Calculated properties

According to DFT (PBE), PdNi6 [R-3] ([1-100], [0001] shear strain component = +1.5%) has a D(E) averaged from about 0.2 eV below to about 0.2 eV above EF of 1.712 states/eV per atom, a spin polarisation in the vicinity of the Fermi level of -80.04 %, a maximum local spin moment of 0.688 μ_B, a strain energy of 0.574 meV atom⁻¹ and a tangential stress of 1.040 GPa.
At the HSE06@PBE level, a 2D form of InGaSSe (in-plane εxx = εyy = +1%) shows an IP of 6.56 eV.
According to DFT (PBE), Ge3Si3N8 [Pm] has a lattice parameter a of 7.872 angstrom, a b lattice parameter of 3.017 angstrom, a cell length c of 7.900 angstrom, a mass density of 4.227 g/cm^3, an average nearest-neighbor distance of 1.779 angstrom and a β (conventional cell) of 119.9 degrees.
According to DFT-LDA, Y3GaAs4 [P3m1] (at 8 gigapascals) has a computed energy band gap of 0.28 eV.
At the DFT (PBEsol) level, CdGa2O4 (cadmium gallate) [R3m] ([1-100], [0001] shear strain component = +1.5%) shows a computed energy band gap of 1.43 eV. Experiment gives unstrained CdGa2O4 (Fd-3m) a band gap of 3.5 eV (powder, diffuse reflectance).
At the DFT (PBE) level, HfZr5O6 [P-6] (keeping the HfTi5O6 lattice) shows a computed energy band gap of 0.00 eV.
At the DFT (PBEsol) level, anatase-type SnO2 [I41/amd] (remark: without LO-TO splitting) shows a highest Γ-point phonon frequency of 723 cm⁻¹. Experimentally, SnO2 (P42/mnm) has a highest zone-centre phonon of 781 cm⁻¹ (Raman).
According to DFT-LDA, HfSn3Se8 [P-3m1] (-3.6% isotropic strain within the (0001) plane) has a computed energy band gap of 0.00 eV.
According to LAK, Ta3Cr3N4 [P4mm] (on the lattice of Ta3W3N4) has a magnetization M of 0.67 μ_B/atom.
At the r2SCAN meta-GGA level, VGeSn [Fdd2] (remark: doubtful: it includes the strain energy of another functional's geometry) shows an E_form of 0.09 eV atom⁻¹.
According to DFT (PBE), SnGe [P63mc] (-1.2% isotropic strain within the (11-20) plane) has a strain energy of 2.741 meV atom⁻¹ and an avg. in-plane stress (+ = tension) of -1.256 GPa.
According to DFT (PBE), CoCuAl2 [R3m] has a lattice parameter a of 2.748 angstrom, a cell length c of 24.70 angstrom, a mass density of 5.444 g/cm^3, an average nearest-neighbor distance of 2.499 angstrom, a shortest Al–neighbor distance in the first coordination shell of 2.438 angstrom and a longest Al–X distance (X = first-shell neighbor) of 2.844 angstrom.
At the DFT (PBE) level, TiVSi4 [F222] shows a V/N of 13.5 Å³/atom.
According to DFT-LDA, Pb2RuTaO6 [P4/mmm] (uniaxially strained by +2% along [001]) has a magnetization M of 0.08 μ_B/atom.
At the r2SCAN meta-GGA level, Cu3AgBr4 [P-43m] shows a hole effective mass (harmonic mean over directions) of 0.673 m_e.
At the MACE-MPA-0 (machine-learned potential) level, LaScAl2O6 [P4/mmm] shows an incompressibility of 199 GPa.
At the PBE+D3(BJ) level, WMoSTe2Se [Pmn21] shows a computed energy band gap of 0.59 eV.
According to WC, Sr2ZrTiO6 [P4/mmm] (remark: doubtful: it includes the strain energy of another functional's geometry) has an E_form of -3.43 eV atom⁻¹.
According to SevenNet-0 (machine-learned potential), NbMoO5 [Amm2] (uniaxially strained by -1% along [001]) has a V/N of 14.1 Å³/atom.
At the DFT (PBEsol) level, WHf2SiO8 [Pm] shows an E_form of -2.85 eV atom⁻¹.
According to SevenNet-0 (machine-learned potential), Cd4HgZnS6 [Cm] (at 1 GPa) has a V/N of 24.9 Å³/atom.
According to HSE06 hybrid DFT, stannite copper cadmium tin selenide [I-42m] (ε = +3% along [110], all other strain components zero) has a computed smallest valence-to-conduction band gap at the same k-point of 0.526 eV. Experimentally, unstrained Cu2CdSnSe4 (stannite, I-42m) has a band gap of 0.94 eV (300 K, direct, average or recommended value).
According to r²SCAN+D3(BJ), Ga3AlN4 [P-4m2] has a V/N of 11.1 Å³/atom.
At the DFT (PBE) level, HfZrCrN3 [I4mm] shows a V/N of 11.2 Å³/atom.
At the vdW-DF-cx level, Pt6Si2Ge [P-6] shows a computed energy band gap of 0.00 eV.
According to DFT (PBE), Sc3AlO6 [Pm] (remark: doubtful: it includes the strain energy of another functional's geometry) has an E_form of -3.22 eV atom⁻¹.
At the PET-OMAD-S+D3(BJ) (machine-learned potential) level, NaLaScNbO6 [C2/m] (+2% uniaxial strain along [100]) shows a strain energy of 3.334 meV atom⁻¹ and a uniaxial tensile stress (negative in compression) of 4.218 GPa.
At the vdW-DF-cx level, YHg [Pm-3m] (-2% isotropic strain within the (001) plane) shows a D(E) averaged from about 0.2 eV below to about 0.2 eV above EF of 1.151 states/eV per atom, a mean Fermi speed of 3.145 10⁵ m/s, a strain energy of 4.143 meV atom⁻¹ and an avg. in-plane stress (+ = tension) of -1.089 GPa.
According to DFT (PBE), VO2 (vanadium dioxide) [P21/c] has a V/N of 9.4 Å³/atom. When VO2 (P21/c) is measured, the volume is 9.79 Å³/atom (diffraction).
At the TPSS level, BaAgAs [P63/mmc] shows a V/N of 27.8 Å³/atom. In experiments on it, the volume is 27.32 Å³/atom (diffraction).
According to DFT (PBEsol), rutile iron(II) fluoride [P42/mnm] has a maximum local spin moment of 3.774 μ_B. In experiments on FeF2 (P42/mnm), the ordered moment is 3.93 μB (rutile, single crystal, for Fe, high-energy nonresonant magnetic x-ray diffraction).
At the PBE+D3(BJ)+SOC level, Au7Ag [Pmmm] (uniaxially strained by +1.5% along [001]) shows a Fermi-level density of states of 0.334 states/eV per atom.